formula; symmetry; lab value; functional; result
SrYCuSe3; No. 63; -; HSE06; calculated minimum direct energy gap 2.16 eV
Zn2GeSe2S2; Fmm2; -; HSE06; calculated minimum direct energy gap 3.05 eV
Na3LiW2O8; No. 1; -; HSE06; calculated minimum direct energy gap 5.51 eV
GaPBr4Cl4; P-4m2; -; r2SCAN+D4; calculated minimum direct energy gap 2.36 eV
CsPb2Cl4F; No. 140; -; r2SCAN+rVV10; calculated minimum direct energy gap 4.12 eV
Nb3SBr7; P3m1; -; HSE06; calculated minimum direct energy gap 1.60 eV
KBiHf2O6; No. 146; -; HSE06; calculated minimum direct energy gap 4.90 eV
AgYS2; No. 166; -; r2SCAN; calculated minimum direct energy gap 2.63 eV
Li2ZnSe2; P2/m; -; HSE06; calculated minimum direct energy gap 2.86 eV
ZnP4; No. 14; -; HSE06; calculated minimum direct energy gap 0.74 eV
Rb3PbF7; No. 8; -; HSE06; "calculated minimum direct energy gap 5.15 eV; calculated SOC-corrected band gap 5.04 eV"
HfO(C4O4); No. 83; -; r2SCAN+rVV10; calculated minimum direct energy gap 3.02 eV
K3TaS4; No. 217; -; r2SCAN; calculated minimum direct energy gap 2.88 eV
LiAlI4; Pc; -; HSE06; calculated minimum direct energy gap 4.53 eV
CsGaCl4; No. 88; -; HSE06; calculated minimum direct energy gap 6.06 eV
BaBi2O4; No. 12; -; HSE06; calculated minimum direct energy gap 3.92 eV
Ag2MnCl4; Cmmm; -; HSE06+D3; "calculated minimum direct energy gap 3.00 eV; ρ_calc 4.26 g/cc"
CsBaRhH6; No. 216; -; HSE06; calculated minimum direct energy gap 4.02 eV
PtHfO4; Cmmm; -; HSE06; calculated minimum direct energy gap 2.22 eV
MgHgAsO4; P-1; -; HSE06; calculated minimum direct energy gap 4.09 eV
GeO2; P42/nmc; GeO2 (rutile, P42/mnm): band gap = 4.6 eV (single crystal, spectroscopic ellipsometry); HSE06; calculated minimum direct energy gap 4.15 eV
ScSBr; No. 131; -; HSE06; calculated minimum direct energy gap 2.41 eV
PICl6; P-421m; -; HSE06; calculated minimum direct energy gap 3.34 eV
Li2ThCl6; No. 162; -; r2SCAN+rVV10; calculated minimum direct energy gap 5.00 eV
CsLiO; P21/c; -; r2SCAN; calculated minimum direct energy gap 2.77 eV
CdZnGe2O6; No. 146; -; HSE06; "calculated minimum direct energy gap 3.93 eV; ρ_calc 6.54 g/cc; formation energy ΔEcp relative to the most competing phases 45 meV/atom"
Ca(OH)F; No. 62; -; HSE06; calculated minimum direct energy gap 6.68 eV
Ag3CuCl4; No. 215; -; r2SCAN; calculated minimum direct energy gap 0.73 eV
LiBe2AlC2; No. 160; -; HSE06; calculated minimum direct energy gap 2.68 eV
NaAlBr4; No. 88; -; HSE06; calculated minimum direct energy gap 5.33 eV
NaReO4; I41/a; -; HSE06; calculated minimum direct energy gap 5.04 eV
Cu3CdSeI3; No. 164; -; HSE06; calculated minimum direct energy gap 2.08 eV